Simulation summary

Compound  Symmetry  Functional  Result  lab value
ScPtAs  F-43m, no. 216  r2SCAN  D_calc 9.08 g/cm^3; energy relative to competing phases 16 meV atom⁻¹; cohesive energy E_c 5.45 eV atom⁻¹; D(E_F) 0.00 per eV per atom  -
TlSbO3  P-31c, no. 163  r2SCAN+rVV10  atomic volume 17 Å^3/atom  TlSbO3 (P6322): volume 17.40 Å³/atom (diffraction)